Simulation summary

Crystal	Symmetry	System	Method	Remark	Result	lab value
rhombohedral Al<sub>2</sub>PAs	R-3m	(0001) plane strained biaxially by -1%	DFT (PBE)	-	cell length a 3.600 Å; unit-cell edge length c 18.42 Å; mass density 3.853 g cm⁻³; average nearest-neighbor distance 2.556 Å; shortest bond length from P to its first coordination sphere 2.528 Å; longest P–neighbour distance in the first coordination sphere 2.528 Å	-
α-MnTe	P63/mmc	-	DFT (PBE)	-	maximum site-projected spin moment 4.134 μB; DOS near E<sub>F</sub> (about ±0.2 eV) 0.166 states/eV per atom; mean Fermi speed 2.918 10⁵ m/s	ordered moment = 5 μB (NiAs type, for Mn)
HfSSe	-	two-dimensional crystal	HSE06@PBE	-	calculated energy gap 1.6 eV	-
monoclinic Sn<sub>2</sub>Ge<sub>2</sub>SeTe<sub>3</sub>	Cm	under uniaxial strain of -2% in the [001] direction	revPBE	-	hole effective mass (harmonic mean over directions) 0.361 m_e	-
rock-salt SnAs	Fm-3m	-	DFT (PBEsol)	doubtful	DOS near E<sub>F</sub> (about ±0.2 eV) 0.333 states/eV per atom	-
cubic NbSrO<sub>3</sub>	-	-	DFT (PBE)	-	ΔH<sub>f</sub> -2.8 eV per atom	-
monoclinic Au<sub>3</sub>Li<sub>2</sub>Cl<sub>6</sub>	C2/m	-	DFT (PBE)	-	ΔH<sub>f</sub> -0.6 eV per atom	-
Cd2ZnSeTe2	P3m1	+0.75% biaxial strain in the (0001) plane	HSE06@PBE	-	calculated lowest direct band-gap energy E<sub>dir</sub> 1.158 eV	-
AuIn2	Fm-3m	-	CHGNet 0.3.0 (machine-learned potential)	-	mean atomic volume 25 Å3/atom	volume = 22.91 Å³/atom (diffraction)
NiSb	P63/mmc	started as wurtzite	DFT (PBE)	-	mass density 7.029 g cm⁻³; average nearest-neighbor distance 2.516 Å; cell length a 4.359 Å; unit-cell edge length c 5.183 Å; shortest Ni nearest-neighbor distance 2.516 Å	NiSb (hexagonal, P63/mmc): density = 8.23 g/cm³
cubic MgLiAs	F-43m	under uniaxial strain of +0.75% in the [001] direction	PBE+D2	-	mean atomic volume 19 Å3/atom	-
zinc-blende SnC	-	at 8 GPa	HSE06 hybrid DFT	-	calculated lowest direct band-gap energy E<sub>dir</sub> 1.826 eV	-
ZrNb5	P2/m	-	DFT (PBE)	-	calculated energy gap 0.0 eV	-
tetragonal RbGeBr<sub>2</sub>I	P4/mmm	-	PET-MAD-S 1.6 (machine-learned potential)	-	mean atomic volume 36 Å3/atom	-
In3GaSe3S	P3m1	-3% biaxial strain in the (0001) plane	PBE+D3(BJ)	-	lowest ω<sub>opt</sub>(Γ) (< 0 if imaginary) 18.01 cm⁻¹	-
Fe2CoPd	P4/mmm	+4.5% shear strain between [100] and [001]	WC	-	DOS near E<sub>F</sub> (about ±0.2 eV) 0.972 states/eV per atom; mean Fermi speed 3.499 10⁵ m/s; spin polarization near E<sub>F</sub> -62.44 %; maximum site-projected spin moment 2.731 μB	-
hexagonal Y<sub>2</sub>O<sub>3</sub>	P-3m1	-	GW (G0W0 from PBE)	-	calculated energy gap 5.9 eV	Y2O3 (cubic, Ia-3): band gap = 5.6 eV
monoclinic ZnCd<sub>3</sub>S<sub>3</sub>Se	Pm	-	r2SCAN meta-GGA	-	calculated lowest direct band-gap energy E<sub>dir</sub> 1.640 eV	-
Zr3O	R32	-	DFT (PBE)	-	mass density 6.665 g cm⁻³; average nearest-neighbor distance 2.273 Å; cell length a 5.654 Å; unit-cell edge length c 31.28 Å; shortest Zr nearest-neighbor distance 2.272 Å	-
Al4As3P	P-43m	-	DFT-LDA	-	hole effective mass (harmonic mean over directions) 0.259 m_e; G<sub>VRH</sub> 42.66 GPa; isotropic Young's modulus in the Voigt–Reuss–Hill (VRH) scheme 108.5 GPa; elastic stiffness c11 117.8 GPa; elastic stiffness c12 60.19 GPa	-
orthorhombic MnMoO<sub>4</sub>	Cmmm	-	PET-OMat-S (machine-learned potential)	without LO-TO splitting	maximum zone-center phonon frequency (no LO-TO splitting) 651 cm⁻¹	MnMoO4 (C2/m): highest zone-centre phonon = 944 cm⁻¹ (powder, Raman spectroscopy)
rhombohedral MoSTe	R3m	-	PBE+D3(BJ)	-	mean atomic volume 20 Å3/atom	-
antifluorite PtK<sub>2</sub>Cl<sub>6</sub>	-	-	DFT (PBE)	-	electron effective mass 0.75 m_e	-
Al3O4	Imma	-	DFT (PBE)	-	lowest ω<sub>opt</sub>(Γ) (< 0 if imaginary) -289.5 cm⁻¹	-
aktashite (Hg<sub>3</sub>Cu<sub>6</sub>As<sub>4</sub>S<sub>12</sub>)	-	under uniaxial strain of +1% in the [0001] direction	revPBE+D3(BJ)	-	hole effective mass (harmonic mean over directions) 0.300 m_e; uniaxial stress (tension positive) 0.732 GPa	-
tetragonal BaTiO3	P4mm	+1.6% uniaxial strain along [001], other dimensions held	DFT (PBE)	-	average nearest-neighbor distance 2.092 Å; shortest bond length from Ba to its first coordination sphere 2.825 Å; longest Ba–neighbour distance in the first coordination sphere 3.046 Å	-
cubic Ag<sub>3</sub>SbTe<sub>4</sub>	Pm-3m	-	DFT (PBEsol)	-	calculated energy gap 0.0 eV	-
tetragonal In<sub>2</sub>CH<sub>2</sub>	I-4m2	-	DFT (PBEsol)	-	ΔH<sub>f</sub> 0.7 eV per atom	-
TiO2(B)	C2/m	-	PBE0	-	calculated lowest direct band-gap energy E<sub>dir</sub> 5.215 eV	TiO2 (anatase, I41/amd): smallest direct gap = 3.5 eV
monoclinic Al<sub>2</sub>GaN<sub>3</sub>	Cm	(010) plane strained biaxially by -0.75%	PET-OMAD-S (machine-learned potential)	-	E(ε) − E(0) 1.478 meV per atom; half-trace of the in-plane stress tensor (compression negative) -2.896 GPa	-
tetragonal FeMnTi<sub>2</sub>	P4/mmm	(001) plane strained biaxially by +2.25%	CHGNet 0.3.0 (machine-learned potential)	-	mean atomic volume 13 Å3/atom	-
monoclinic Ni<sub>3</sub>Se<sub>4</sub>	-	(010) plane strained biaxially by +3%	DFT (PBE)	-	calculated energy gap 0.0 eV	unstrained Ni3Se4 (C2/m): band gap = 0 eV (metallic, no gap)